First-principles data

Compound & Symmetry & Functional & Result & experiment \\
\hline
ZrSBr & Pmmn, #59 & r²SCAN+rVV10 & net spin moment 0.00 Bohr magnetons per atom & - \\
TaCuZn & Imma & PBE & largest local moment 0.22 μB; magnetisation μ0M 0.10 T; magnitude of the spin polarisation P at the Fermi energy 52 %; energy change from FM to the most stable non-FM ordering 4 meV per magnetic atom & - \\
Cs4PdPb2H8 & P-3m1 & r²SCAN & V/N 26.4 Å3/atom & - \\
monoclinic zinc orthoborate & - & r²SCAN & ρ_calc 4.44 g/cc; energy relative to the most stable decomposition products 65 meV atom⁻¹; cohesive energy (E_coh) 5.12 eV/atom & - \\
CsLuS2 & P63/mmc & r²SCAN & net spin moment 0.00 Bohr magnetons per atom & - \\
CsCuSeO3 & P21/m, #11 & r²SCAN & net spin moment 0.00 Bohr magnetons per atom & - \\
NaAsTe2 & R-3m, #166 & r²SCAN+rVV10 with independent particles and G0W0's gap & independent-particle electronic dielectric constant 17.90; polarization anisotropy of the absorption onset 0.10 eV & - \\
Ca2SbI & R-3m & r²SCAN+rVV10 & static dielectric constant ε0 12.3 & - \\
KAlSiTe4 & P4/nbm, #125 & r²SCAN+rVV10 & ρ_calc 4.10 g/cc; energy relative to the most stable decomposition products -3 meV atom⁻¹; cohesive energy (E_coh) 3.37 eV/atom & - \\
O3-NaTiO2 & - & r²SCAN, from the optical spectrum & plasma frequency ωp of the free electrons 2.38 eV & - \\
LiFe3PdP12 & R-3, #148 & r²SCAN & net spin moment 0.00 Bohr magnetons per atom & - \\
SrAg2I4 & I422, #97 & r²SCAN+rVV10 & wavenumber of the softest optical phonon 37 cm^-1; highest vibrational frequency 142 cm^-1 & - \\
KBi3O4Cl2 & Amm2, #38 & HSE06 & formation energy per atom -1.35 eV/atom & - \\
trinickel phosphide (Ni3P) & Pnma, #62 & PBEsol & V/N 10.8 Å3/atom & Ni3P (I-4): volume 10.98 Å³/atom (diffraction) \\
Ca2RhH6 & Fm-3m, #225 & r²SCAN with the coupling to phonons & electronic heat capacity coefficient γel (r2SCAN functional) 4.07 mJ/(mol K²) & - \\
BaCu2O2 & I41/amd & HSE06 & net spin moment 0.00 Bohr magnetons per atom & - \\